{"formula": "Bi5SbWO12", "sg": "#1", "case": "(010) plane strained biaxially by +4.5%, remaining dimensions unchanged", "xc": "PBEsol", "remark": "without LO-TO splitting", "highest zone-center phonon [cm-1]": 795}
{"formula": "Ca3In2O6", "sg": "I4/mmm", "xc": "r2SCAN", "remark": "without LO-TO splitting", "highest zone-center phonon [cm-1]": 689}
{"formula": "beta-hafnium molybdate", "xc": "HISS", "calculated smallest direct gap [eV]": 5.363}
{"formula": "TiAl3-type TaPd3", "experimental value": "formation enthalpy -144.4 kJ/mol (direct synthesis calorimetry at 1473 K)", "xc": "r2SCAN", "formation energy [eV/atom]": -0.49}
{"formula": "Hf2TaV3C4", "sg": "#5", "xc": "LDA", "density of states within about 0.4 eV of the Fermi level [states/eV per atom]": 0.382}
{"formula": "Ru2Al3", "sg": "#139", "case": "(110)-plane biaxial strain: -1.5%", "xc": "AM05", "density of states within about 0.2 eV of the Fermi level [states/eV per atom]": 0.272, "energy relative to the unstrained cell [meV/atom]": 8.000, "mean in-plane stress, positive in tension [GPa]": -6.523}
{"formula": "NaCaTeI", "sg": "#160", "xc": "mTASK", "electron effective mass [m_e]": 0.63}
{"formula": "Ba4MgSe5", "sg": "#166", "xc": "PBEsol", "bulk modulus [GPa]": 43}
{"formula": "ordered Cs0.5K0.5TlPb", "sg": "#99", "xc": "PBEsol", "lowest optical phonon at the zone centre (negative if imaginary) [cm⁻¹]": 32.86}
{"formula": "ordered Mg0.4Zn0.6S0.4Te0.6", "sg": "#44", "xc": "MACE-MPA-0 (machine-learned potential)", "bulk modulus [GPa]": 41}
{"formula": "Co2Ni", "sg": "#164", "xc": "r2SCAN", "density of states within about 0.4 eV of the Fermi level [states/eV per atom]": 0.940, "spin polarisation near the Fermi level [%]": -70.87, "highest zone-centre vibration of the computed cell [cm⁻¹]": 265.9, "largest spin moment on one atom [μB]": 1.893}
{"formula": "La3SbBiAs", "sg": "#15", "case": "under 1.5 GPa", "xc": "r2SCAN", "remark": "without LO-TO splitting", "highest zone-center phonon [cm-1]": 154}
{"formula": "CaIrCu", "sg": "#74", "xc": "vdW-DF-cx", "remark": "doubtful: it includes the strain energy of another functional's geometry", "formation energy [eV/atom]": -0.32}
{"formula": "CuAl6Ge2", "sg": "#189", "xc": "OFR2", "calculated band gap [eV]": 0.00}
{"formula": "argyrodite Li6PO5Br", "xc": "r2SCAN", "static dielectric constant": 9.4}
{"formula": "ordered Mg0.5Hg0.5Te", "sg": "#31", "xc": "BLYP", "remark": "without LO-TO splitting", "highest zone-center phonon [cm-1]": 230}
{"formula": "lithium stannate (Li2SnO3)", "sg": "#36", "xc": "HSE06+BSE", "binding energy of the lowest direct exciton [eV]": 0.738, "energy of the lowest bright exciton [eV]": 3.048, "refractive index at 589 nm with excitons": 2.009}
{"formula": "Cu3Al2", "sg": "#139", "case": "at the lattice parameters of Pd3Al2", "experimental value": "unstrained Cu3Al2 (δ): band gap 0 eV (metallic, no gap)", "xc": "PBEsol", "calculated band gap [eV]": 0.00}
{"formula": "MnPtNi4", "sg": "#65", "case": "ε_[100] = +1.5%, uniaxial", "xc": "HSE06", "volume [Å³/atom]": 12.7}
{"formula": "α-AuTi3", "sg": "Pm-3m", "xc": "MACE-MPA-0 (machine-learned potential)", "formation energy [eV/atom]": -0.23}
{"formula": "SrVO2", "sg": "#166", "xc": "LAK", "remark": "not the ground state", "magnetic moment [μB/atom]": 0.75}
{"formula": "cubic strontium chloride", "experimental value": "band gap 7.5 eV (Cl K and L2)", "xc": "PBEsol", "calculated band gap [eV]": 5.23}
{"formula": "Ta2MnRu", "sg": "Fm-3m", "xc": "PET-OMat-S (machine-learned potential)", "shear modulus (Hill average) [GPa]": 77.73, "Young's modulus (Hill average) [GPa]": 210.5, "elastic constant C11 [GPa]": 347.3, "elastic constant C12 [GPa]": 187.1, "elastic constant C44 [GPa]": 76.17, "Poisson's ratio (Hill average)": 0.354}
{"formula": "LaTi2Ga2", "sg": "#139", "case": "at the lattice parameters of LaSc2Ga2", "xc": "PBEsol", "remark": "without LO-TO splitting", "highest zone-center phonon [cm-1]": 198}